{"compound": "Ge3N4", "space_group": "I-43d", "lab value": "Ge3N4 (Fd-3m): refractive index = 2.4 (Brillouin scattering combined with laser ultrasonics)", "method": "r²SCAN", "mean electronic relative permittivity": 5.310, "long-wavelength refractive index (mean over directions)": 2.304, "birefringence (extraordinary less ordinary index)": 0.000}
{"compound": "Cs₃NbSe₃Te", "space_group": "No. 160", "method": "r²SCAN", "mean electronic relative permittivity": 3.984, "long-wavelength refractive index (mean over directions)": 1.996, "birefringence (extraordinary less ordinary index)": 0.029}
{"compound": "Y₂ScCu₂AgO₆", "space_group": "No. 5", "method": "r²SCAN", "mean electronic relative permittivity": 4.886, "long-wavelength refractive index (mean over directions)": 2.210}
{"compound": "ZnCdSn3O8", "space_group": "Cm", "system": "+1.5% uniaxial strain along [010]", "method": "GGA-PBEsol", "remark": "doubtful", "mean electronic relative permittivity": 4.501, "long-wavelength refractive index (mean over directions)": 2.122}